Calculated properties

formula  symmetry  system  experiment  theory  bulk modulus [GPa]
BCu2GaS4  I-42m, No. 121  -  -  MACE-MPA-0 (machine-learned potential)  89
Al2C2Ca  P-3m1, No. 164  -  -  PET-OMAD-S (machine-learned potential)  125
layered hexagonal MgMoN2  -  at a pressure of 6 GPa  -  DFT (PBEsol)  289
AlC2Sc6Sn  Fm-3m, No. 225  -  -  DFT-LDA  115
Fe5Al4Si  P4/mmm  -  -  PET-OMat-S (machine-learned potential)  176
AgBa2LiP2  P-6m2, No. 187  -  -  DFT (PBEsol)  51
RuPtCuAl  F-43m  -  -  HISS  225
CsCl-type CsI  Pm-3m  -  bulk modulus 12.8 GPa (CsCl structure, 298 K, adiabatic)  DFT-LDA  17
AlAs3GaIn2Sb  Pmm2, No. 25  -  -  DFT (PBEsol)  57
cubic CaGeO3 perovskite  Pm-3m  -  CaGeO3 (orthorhombic perovskite, Pnma): bulk modulus 194 GPa (single crystal, high-pressure single-crystal X-ray diffraction)  AFQMC  207
AlGa2InSb4  I-4, No. 82  -  -  r2SCAN meta-GGA  52
Cl2K4O  I4/mmm, No. 139  -  -  SevenNet-l3i5 (machine-learned potential)  17
GeSeSnTe  P21/m, No. 11  -  -  rVV10  26
Al3CuPtRh  Pmm2, No. 25  -  -  DFT (PBEsol)  139
GaHf2N  P63/mmc, No. 194  -  -  HISS  181
ScAgS2  P-421m  -  -  DFT (PBEsol)  81
MgAg2SiTe4  I-4  -  -  DFT (PBEsol)  46
C2NbSiTi2  P-6m2, No. 187  -  -  PET-MAD-S 1.6 (machine-learned potential)  189
AuCTaTi  R3m, No. 160  -  -  PET-MAD-S 1.6 (machine-learned potential)  167
GeHfO8Sn2  Cmm2, No. 35  -  -  MACE-MPA-0 (machine-learned potential)  187
half-Heusler BiPtSc  -  -  -  r2SCAN meta-GGA  109
S2SnZn  Pmc21, No. 26  -  -  rVV10  23
GeHfN4Pb2  Cm, No. 8  -  -  SevenNet-0 (machine-learned potential)  65
CaIr4Y  F-43m, No. 216  -  -  HSE06 hybrid DFT  201